Simulation summary

| crystal | symmetry | case | method | remark | atomic volume [Å3/atom] | experiment |
|---|---|---|---|---|---|---|
| cinnabar mercury telluride | - | +1.5% (0001) biaxial strain | DFT-PBE | - | 34 | unstrained HgTe (F-43m): volume 33.85 Å³/atom (diffraction) |
| Hf2GeTiO8 | C222 | - | MACE-MPA-0 (machine-learned potential) | - | 13 | - |
| rhombohedral InBiFe2O6 | R3 | - | DFT-PBE | - | 12 | - |
| orthorhombic WHfO4 | Cmmm | - | DFT-PBE | - | 12 | - |
| NbGa2 | P6/mmm | - | DFT-PBE | - | 16 | - |
| awaruite (Ni3Fe) | - | +1% (001) biaxial strain | DFT-PBEsol | - | 11 | unstrained Ni3Fe (Pm-3m): volume 11.14 Å³/atom (diffraction) |
| orthorhombic InSc2N3 | Immm | - | PET-MAD-S 1.6+D3(BJ) (machine-learned potential) | - | 12 | - |
| mohite (dicopper tin trisulfide) | - | +1.2% (001) biaxial strain | WC | - | 20 | unstrained Cu2SnS3 (Cc): volume 20.11 Å³/atom (diffraction) |
| Fe2CoPt | Pmmm | - | DFT-PBEsol | - | 12 | - |
| rhombohedral ordered Hf0.5Zr0.5O2 | R-3m | at 4 GPa | DFT-PBEsol | - | 11 | - |
| cubic magnesium antimonide (Mg3Sb2) | Pn-3m | - | DFT-r2SCAN | - | 29 | Mg3Sb2 (P-3m1): volume 26.18 Å³/atom (diffraction) |
| trigonal HfTaCN | P3m1 | - | DFT-PBE | - | 12 | - |
| orthorhombic TbMnGe | Pnma | - | DFT-PBE | - | 20 | - |
| LuBa2Cu3O6 | P4/mmm | - | DFT-PBE | - | 15 | volume 14.55 Å³/atom (diffraction) |
| orthorhombic tin monoxide (SnO) | Pmn21 | - | vdW-DF-cx | doubtful: it relaxed to a cell whose proportions differ from the given one's by over 8% | 18 | SnO (P4/nmm): volume 17.46 Å³/atom (diffraction) |
| HfPtSi4 | Amm2 | at 4 GPa | DFT-PBE | - | 15 | - |
| Mn3Ni3AsP2 | P-6 | +2.4% biaxial strain in the (0001) plane | DFT-PBEsol | - | 12 | - |
| KCaWNbO6 | F-43m | at 5 GPa | DFT-r2SCAN | - | 12 | - |
| monoclinic TiTa2NbC4 | P2/m | +0.75% (001) biaxial strain | PET-MAD-S 1.6 (machine-learned potential) | - | 11 | - |
| Zr2TiS3Se3 | P3m1 | - | PBE+D3(BJ) | doubtful | 22 | - |
| rock-salt cadmium oxide | - | - | DFT (LDA) | - | 12 | volume 12.95 Å³/atom (diffraction) |
| Na4Ca2CS2 | P4/mmm | - | DFT-PBE | - | 23 | - |
| Bi2O2Se | I4/mmm | - | DFT-PBEsol | - | 18 | volume 18.49 Å³/atom (diffraction) |
| hexagonal CaMgCuS3 | P-62c | - | DFT-PBEsol | - | 21 | - |
| alpha-zirconium | - | - | PET-OMat-S (machine-learned potential) | - | 23 | volume 23.28 Å³/atom (diffraction) |
| Ga2AlP2As | P3m1 | +1% uniaxial strain along [1-100] | DFT-PBE | - | 22 | - |
| trigonal ordered CdS0.75Se0.25 | P3m1 | - | PBE+D3(BJ) | - | 26 | - |
| Si | Pm-3m | -1% biaxial strain in the (111) plane | DFT (LDA) | - | 16 | unstrained Si (Fd-3m): volume 20.02 Å³/atom (300 K, diffraction) |
| tetragonal ordered GaTe0.5S0.5 | P4/mmm | - | PET-OMAD-S (machine-learned potential) | - | 21 | - |
| HfMoN2 | P-3m1 | at 7.5 GPa | SevenNet-l3i5 (machine-learned potential) | - | 11 | - |
| PdH | Fm-3m | - | DFT-PBEsol | - | 8 | volume 8.12 Å³/atom (diffraction) |
| rock-salt TiC | Fm-3m | at 12 GPa | GFN1-xTB (tight binding) | - | 9 | TiC (Fm-3m) at ambient pressure: volume 10.13 Å³/atom (diffraction) |